Simulation summary

Crystal & Space group & Case & Method & Remark & Atomic volume [Å³/atom] & experimental value \\
\hline
V$_x$Mn$_{1-x}$B$_2$ (x = 0.5) & No. 191 & random mixed crystal & r2SCAN & - & 7.8 & - \\
V3Si0.5Ir0.5 & Pm-3n & random alloy & r2SCAN & - & 13.1 & - \\
VF4 & Pmna & - & r²SCAN+U+rVV10 & - & 12.1 & VF4 (P21/c): volume 12.83 Å³/atom (diffraction) \\
Ca$_2$Co & No. 12 & - & r²SCAN+rVV10 & - & 29.9 & - \\
Nb$_2$NiSe$_2$S$_4$ & No. 12 & - & r²SCAN+rVV10 & - & 19.8 & - \\
Bi2In4S9 & P21/m & - & r²SCAN+rVV10 & - & 23.5 & volume 23.40 Å³/atom (diffraction) \\
Hf$_8$C$_4$N & No. 166 & - & r2SCAN & - & 15.0 & - \\
SrW$_x$Cr$_{1-x}$O$_4$ (x = 0.5) & No. 88 & random mixed crystal & r2SCAN & - & 14.3 & - \\
LiSbAt$_4$ & No. 12 & - & r²SCAN+rVV10 & - & 38.7 & - \\
NiRhF6 & R-3 & - & r²SCAN+U & - & 11.9 & - \\
BiInS$_3$ & No. 62 & - & r²SCAN+rVV10 & - & 23.9 & - \\
BiZr$_2$O$_2$ & No. 139 & - & r2SCAN & - & 16.3 & - \\
Co0.75Re0.25 & P63/mmc & random alloy & r2SCAN & - & 11.7 & - \\
Co2MnGa0.75Sb0.25 & Fm-3m & random alloy & r2SCAN & - & 11.9 & - \\
ZrRh0.75Co0.25P & Pnma & random alloy & r2SCAN & - & 14.9 & - \\
Ca$_2$GeI$_6$ & No. 162 & - & r²SCAN+rVV10 & - & 38.8 & - \\
Zn0.733Cr0.267Te & F-43m & random alloy & r²SCAN+rVV10 & - & 28.5 & - \\
Zr$_x$Po$_{1-x}$O$_2$ (x = 0.257) & No. 225 & random mixed crystal & r2SCAN & The cell didn't keep the structure that is given, since its atoms moved up to 0.9 Å from their sites, so its values are those of a distorted form & 13.7 & - \\
Al$_{3.5}$In$_{0.5}$C$_3$ & No. 166 & random mixed crystal & r2SCAN & - & 12.1 & - \\
Ru$_{1-x}$Ti$_x$ (x = 0.75) & No. 194 & random mixed crystal & r2SCAN & The cell didn't keep the structure that is given, since the atoms of one kind of site moved 0.43 Å together, its atoms lie 0.42 Å (rms) from their sites and it was strained by 11%, so its values are those of a distorted form & 15.8 & - \\
LaTi$_x$Y$_{1-x}$O$_3$ (x = 0.375) & No. 62 & random mixed crystal & r²SCAN+U & - & 14.3 & - \\
In1.25La0.75O3 & Ia-3 & random alloy & r2SCAN & - & 14.9 & - \\
rhombohedral YOF & R-3m & - & r2SCAN & - & 13.1 & volume 13.10 Å³/atom (diffraction) \\
GdTi$_x$Ga$_{1-x}$O$_3$ (x = 0.625) & No. 62 & random mixed crystal & r²SCAN+U & - & 11.6 & - \\
Sn$_4$Te$_5$ & No. 164 & - & r²SCAN+rVV10 & - & 31.8 & - \\
Cd$_x$Zn$_{1-x}$Se (x = 0.75) & No. 186 & random mixed crystal & r²SCAN+rVV10 & - & 26.8 & - \\
Sn$_x$Y$_{1-x}$Te (x = 0.733) & No. 225 & random mixed crystal & r²SCAN+rVV10 & The cell didn't keep the structure that is given, since its atoms moved up to 1.8 Å from their sites and it was strained by 9%, so its values are those of a distorted form & 33.4 & - \\
TbCoC$_2$ & No. 38 & - & r2SCAN & - & 12.0 & - \\
Sr$_2$IrAl & No. 160 & - & r²SCAN+rVV10 & - & 32.6 & - \\
Ca2Ni3CuSi2 & P3m1 & - & r2SCAN & - & 17.0 & - \\
Rh$_2$WO$_6$ & No. 136 & - & r2SCAN & - & 10.8 & - \\
Sc$_x$La$_{1-x}$Pd$_3$ (x = 0.25) & No. 221 & random mixed crystal & r2SCAN & - & 17.8 & - \\